Crystal & Space group & System & Method & Average volume per atom [Å3/atom] & observed \\
\hline
BaWC2 & I4/mmm & - & r2SCAN+rVV10 & 20 & - \\
WGdB4 & #191 & - & DFT-r2SCAN & 10 & - \\
Ga3Sr2Si7 & #12 & NSP calculation & DFT-r2SCAN & 23 & - \\
V3O7 & I4/mmm & - & DFT-r2SCAN & 12 & - \\
V5Fe10Ga4Ge & I4/m & - & DFT-r2SCAN & 12 & - \\
Zn4Mn4Ba3As4Te5 & #115 & - & DFT-r2SCAN & 27 & - \\
TiZr2O6 & #14 & - & DFT-r2SCAN & 11 & - \\
CaCs2Te2 & #72 & - & r2SCAN+rVV10 & 49 & - \\
HfO(NO3)2 & R-3 & - & r2SCAN+rVV10 & 13 & - \\
RuSbTe4 & #194 & - & r2SCAN+rVV10 & 28 & - \\
TaMnBaO5 & #12 & - & r2SCAN+U & 13 & - \\
Be2Cu2GeO5 & #72 & - & DFT-r2SCAN & 11 & - \\
SiO2 & C2/m & no spin & DFT-r2SCAN & 16 & SiO2 (P3221): volume = 12.56 Å³/atom (298 K, diffraction) \\
TiNiSiO5 & #11 & - & r2SCAN+U & 12 & - \\
TcNi2B2 & Pmmm & - & DFT-r2SCAN & 9 & - \\
NiW2Ti & #11 & - & DFT-r2SCAN & 15 & - \\
Ta4Os14Th11B2O20 & #139 & - & DFT-r2SCAN & 15 & - \\
HgGeBr3 & #2 & NSP calculation & r2SCAN+rVV10 & 31 & - \\
Al6FeCrHf4 & #164 & - & DFT-r2SCAN & 17 & - \\
GaTiAsO6 & P42nm & - & r2SCAN+rVV10 & 10 & - \\
CaSiAs2S6 & #1 & - & DFT-r2SCAN & 28 & - \\
LaCu2InO5 & P1 & - & DFT-r2SCAN & 14 & - \\
CuAuGe & Pnma & - & DFT-r2SCAN & 16 & - \\
V2NbS & #63 & - & DFT-r2SCAN & 14 & - \\